## B2 YZn
revPBE results
volume: 23.4 Å³ per atom
measured: volume = 22.90 Å³/atom (diffraction)

## Y$_{4}$FeGa$_{12}$ in Im-3m, cubic
DFT-PBE results
volume: 18.8 Å³ per atom
measured: volume = 18.48 Å³/atom (298 K, diffraction)

## Sn$_{2}$Si$_{5}$Ge$_{7}$ in Imm2, orthorhombic, ordered, space group Imm2, 29% unlike pairs
PET-OMAD-S (machine-learned potential) results
lowest optical phonon at the zone centre (negative if imaginary): 38.24 cm⁻¹

## Sr$_{3}$VMoO$_{7}$ in I4mm, tetragonal
MACE-MPA-0 (machine-learned potential) results
volume: 13.7 Å³ per atom